Simulation summary

Compound	Space group	System	Method	Remark	Elastic Debye temperature [K]	expt.
AlIn$_3$P$_3$Sb	Amm2	constrained to the Ga$_3$AlP$_3$Sb lattice	DFT (PBE)	-	198.7	-
P$_4$Ta	P4/mmm	-	MACE-MPA-0 (machine-learned potential)	-	435.8	-
In5P3As2	I-4m2	-	r2SCAN meta-GGA	-	278.9	-
AuNi$_2$Sn	P4/mmm	-	DFT (PBE)	-	251.1	-
Al$_2$AsSb	P3m1	-	DFT (PBE)	-	319.0	-
Hg$_2$SSe	R$\bar{3}$m	-	DFT-LDA	-	196.3	-
Li2InGaO4	P2/m	-	DFT (PBEsol)	-	521.6	-
KTlCl2	P-3m1	-	r2SCAN meta-GGA	-	146.5	-
Au	-	-	DFT (PBEsol)	-	146.2	Debye temperature = 178 K (fcc, 298 K, calorimetric)
CGe$_2$Si$_2$	Cm	-	PET-OMAD-S (machine-learned potential)	-	509.5	-
C$_4$PbSi$_3$	Cm	-	GFN1-xTB (tight binding)	-	617.7	-
AlIn$_3$P$_2$Sb$_2$	Amm2	-	DFT (PBE)	doubtful	246.8	-
GdPt$_3$	Pm$\bar{3}$m	-	DFT (PBEsol)	-	272.9	-
CGe$_4$Si$_7$	Cm	-	SevenNet-0 (machine-learned potential)	-	370.6	-
HfO$_4$Zr	Cmmm	-	SevenNet-l3i5+D3(BJ) (machine-learned potential)	-	503.0	-
Cd$_3$S$_4$Sn	Pm$\bar{3}$m	-	DFT (PBEsol)	-	297.2	-
SiSn	P63mc	-	r2SCAN meta-GGA	-	337.2	-
Heusler Co$_2$FeGa	-	-	DFT (PBEsol)	-	488.8	-
AsGa$_6$P$_5$	Cm	-	GFN1-xTB (tight binding)	-	361.6	-
Pd	-	-	DFT (PBE)	-	262.2	Debye temperature = 275 K (fcc, 298 K, calorimetric)
As$_2$MgO$_6$	P$\bar{4}$2$_1$m	-	MACE-MPA-0 (machine-learned potential)	-	624.7	-
h-NSc	-	initialized in the wurtzite phase	DFT (PBE)	-	614.2	NSc (Fm-3m): Debye temperature = 721 K
HfN$_2$Ti	P4/mmm	constrained to the HfZrN$_2$ lattice	DFT (PBEsol)	-	564.8	-
cinnabar-type HgSe	P3$_2$21	-	DFT (PBEsol)	-	145.1	HgSe (F-43m): Debye temperature = 151 K (from elastic constants, 10 MHz pulse-echo elastic constants)